First-principles data

We ran r2SCAN+rVV10 on Cs3Fe4F12 (Cm) and found that its volume is 16 Å^3/atom.
We ran r2SCAN+U on rhombohedral ScFeF6 (R-3, rhombohedral) and found that its volume is 14 Å^3/atom.
When tetragonal RhNb (P4/mmm, tetragonal) is calculated with r2SCAN, the volume is 16 Å^3/atom. In the lab, it shows a volume of 15.38 Å³/atom (diffraction).
When rhombohedral CuBa2O2Cl (R3m, rhombohedral) is calculated with r2SCAN+rVV10, the volume is 25 Å^3/atom. Experimentally, CuBa2O2Cl (R-3m) has a volume of 24.99 Å³/atom (diffraction).
We ran r2SCAN+rVV10 on orthorhombic hafnium pentatelluride (Cmcm, orthorhombic) and found that its volume is 34 Å^3/atom. Experiment gives it a volume of 32.95 Å³/atom (diffraction).
We ran r2SCAN+rVV10 on tetragonal AgCsFr2At4 (I-42m, tetragonal) and found that its volume is 49 Å^3/atom.
When cubic Mn2KCsN4 (F-43m, cubic) is calculated with r2SCAN, the volume is 16 Å^3/atom.
We ran r2SCAN on tetragonal FeCuCsF6 (P41, tetragonal) and found that its volume is 16 Å^3/atom.
When Ca3Mn3SnGe2 (P-62m) is calculated with r2SCAN, the volume is 22 Å^3/atom.
We ran r2SCAN+U+rVV10 on monoclinic CrKCl3 (P21/c, monoclinic) and found that its volume is 24 Å^3/atom.
When rhombohedral SnBaK2I6 (R3, rhombohedral) is calculated with r2SCAN, the volume is 50 Å^3/atom.
We ran r2SCAN+rVV10 on tetragonal MnOF (P41212, tetragonal) and found that its volume is 11 Å^3/atom.
When hexagonal aluminium phosphate (P63, hexagonal) is calculated with r2SCAN, the volume is 19 Å^3/atom. Experimentally, AlPO4 (P3121) has a volume of 12.86 Å³/atom (diffraction).
We ran r2SCAN+rVV10 on monoclinic Na7Sb6S13 (C2/m, monoclinic) and found that its volume is 22 Å^3/atom.
When La2(CN2)3 (C2/m) is calculated with PBE, the volume is 20 Å^3/atom.
We ran PBE on tetragonal indium(III) phosphate (I-4, tetragonal) and found that its volume is 18 Å^3/atom. Experiment gives InPO4 (Cmcm) a volume of 11.75 Å³/atom (diffraction).
We ran vdW-DF-cx on KBaBi (F-43m) and found that its volume is 47 Å^3/atom.
We ran r2SCAN+rVV10 on trigonal Co2PbCsO6 (P312, trigonal) and found that its volume is 16 Å^3/atom.
We ran r2SCAN+U on monoclinic IrNiBa2O6 (C2/m, monoclinic) and found that its volume is 14 Å^3/atom.
When tetragonal PdCs2Br5 (P4/mmm, tetragonal) is calculated with HSEsol, the volume is 37 Å^3/atom.
We ran r2SCAN on LiVO2 (P63/mmc) (no spin) and found that its volume is 8 Å^3/atom.
When Zn3Be2O5 (Cmc21) is calculated with PBE, the volume is 10 Å^3/atom.
When trigonal VCrLiF6 (P-31c, trigonal) is calculated with r2SCAN+U, the volume is 11 Å^3/atom.
We ran r2SCAN on orthorhombic MnScSi (Pnma, orthorhombic) and found that its volume is 17 Å^3/atom.